DFT results

crystal, symmetry, functional, atomic volume [A^3/atom], observed
trigonal Na2GeTeO6, P-31c, r²SCAN, 12.0, volume 11.96 Å³/atom (diffraction)
Rb7Na4AgCe4F24, P1, r2SCAN+U, 18.3, -
trigonal TiScO, P3m1, r²SCAN, 13.7, -
monoclinic Sc16Ge15MoO56, C2/m, r²SCAN, 10.2, -
hexagonal Zn5Ba3, P63/mmc, r2SCAN+rVV10, 27.0, -
tetragonal Ni5Fe4, I4/mmm, r²SCAN, 11.2, -
orthorhombic Bi2Ni3Sb, Cmcm, r²SCAN, 18.6, -
Zr9Co7In14, Fm-3m, r2SCAN+rVV10, 19.3, -